1. tetragonal Sr₄N₂O (I4/mmm): DFT-PBE calculated density 4.253 g/cm³, ⟨dNN⟩ 2.410 Å, lattice constant a 4.718 Å, lattice parameter c 13.84 Å, mean distance d_avg of the 9 nearest atoms from the N site 3.123 Å
2. rhombohedral magnesium zinc oxide (MgZnO₂) (R3̄m), (0001) biaxial strain, ε = -1.2%: DFT-PBEsol εzz (z normal to the (0001) plane) 0.752 %
3. Al2SeS (P21/m): PBE+D3(BJ) mean distance d_avg of the 4 nearest atoms from the Al site 2.443 Å
4. rhombohedral gallium aluminum oxide (GaAlO₃) (R3̄), (0001) biaxial strain, ε = -0.75%: MACE-MPA-0 (machine-learned potential) strain energy Es 1.623 meV per atom, average in-plane normal stress (+ tensile, − compressive) -3.740 GPa
5. ilmenite-type LiNbO₃, (0001) biaxial strain, ε = -0.75%: DFT-PBEsol lattice constant a 5.154 Å, lattice parameter c 14.19 Å, calculated density 4.511 g/cm³, ⟨dNN⟩ 1.929 Å, shortest bond length from Li to its first coordination sphere 2.116 Å, longest Li bond length in the first coordination shell 2.225 Å [experiment: unstrained LiNbO3 (R-3): a = 5.212, c = 14.356 Å (powder, Powder X-ray Rietveld refinement); unstrained LiNbO3 (point group 3m, R3c): density = 4.7 g/cm³ (single crystal)]
6. orthorhombic TaNb₂CN₂ (Imm2), (001) biaxial strain, ε = -3%: DFT-PBEsol atomic volume 10 A^3/atom
7. orthorhombic HfGe₂NbO₈ (C222): MACE-MPA-0 (machine-learned potential) (remark: without LO-TO splitting) top zone-centre optical mode 744 cm^-1
8. Y2CdSe4 (P3m1), at 1.5 GPa: SevenNet-0 (machine-learned potential) atomic volume 33 A^3/atom